DFT results

Tl2Hg3S4 in R3m, No. 160 | PBEsol | theoretical minimum direct band gap 0.39 eV
CaTaF7 in Cmcm | HSE06 | theoretical minimum direct band gap 7.26 eV | mass per unit volume 3.72 g cm⁻³ | E_hull (compound itself excluded from the hull) -49 meV/atom
VPtSi in Pnma, No. 62 | r2SCAN | theoretical minimum direct band gap 0.36 eV
LiGdCl4 in I4_1/a, No. 88 | HSE06 | theoretical minimum direct band gap 5.81 eV
Ca2CuO2F2 in I4/mmm, No. 139 | r²SCANh | theoretical minimum direct band gap 2.76 eV | mass per unit volume 4.10 g cm⁻³
barium pentafluoroaluminate (BaAlF5) in Immm, No. 71 | r2SCAN | theoretical minimum direct band gap 8.33 eV
KLi2Bi in R-3m, No. 166 | r2SCAN | theoretical minimum direct band gap 0.61 eV
CsYZnTe3 in R3m, No. 160 | HSE06 | theoretical minimum direct band gap 1.93 eV
Rb2CoO3 in Cmme | HSE06 | theoretical minimum direct band gap 3.08 eV | mass per unit volume 3.79 g cm⁻³
PbMg(CO3)2 in R-3, No. 148 | r²SCANh | theoretical minimum direct band gap 5.81 eV | theoretical Eg^SOC 5.04 eV | mass per unit volume 5.05 g cm⁻³ | E_hull (compound itself excluded from the hull) -2 meV/atom
Cr6ThO8 in Cmmm | HSE06 | theoretical minimum direct band gap 2.98 eV | mass per unit volume 5.96 g cm⁻³ | E_hull (compound itself excluded from the hull) 91 meV/atom
CaMn2F6 in C2/m, No. 12 | HSE06 | theoretical minimum direct band gap 5.83 eV
δ-manganese orthogermanate | r²SCAN+U+rVV10 | theoretical minimum direct band gap 1.47 eV
tetragonal TlInTe2 in I4/mcm | HSE06 | theoretical minimum direct band gap 1.08 eV
chromium(III) fluoride (CrF3) in R-3c, No. 167 | PBE | theoretical minimum direct band gap 1.75 eV
Rb2LiCrBr6 in P-3m1, No. 164 | r²SCAN+rVV10 | theoretical minimum direct band gap 2.30 eV
TlCrS2 in R-3m, No. 166 | HSE06 | theoretical minimum direct band gap 1.69 eV
ThGeOS2 in P4/nmm, No. 129 | HSE06 | theoretical minimum direct band gap 0.92 eV
GaGeAsSe in P-3m1, No. 164 | HSE06 | theoretical minimum direct band gap 1.42 eV
NaZnAl3As4 in P-43m | HSE06 | theoretical minimum direct band gap 1.98 eV
LiMnGeF7 in P3, No. 143 | r²SCAN+rVV10 | theoretical minimum direct band gap 2.92 eV
rubidium metavanadate (RbVO3) in Pbcm, No. 57 | r2SCAN | theoretical minimum direct band gap 3.49 eV; vs measured: band gap = 3.1 eV (powder, 295 K, diffuse reflectance)
orthorhombic SiS2 in Ibam | r2SCAN | theoretical minimum direct band gap 3.61 eV
LiCdCoF6 in C2/c, No. 15 | r²SCAN+U | theoretical minimum direct band gap 2.34 eV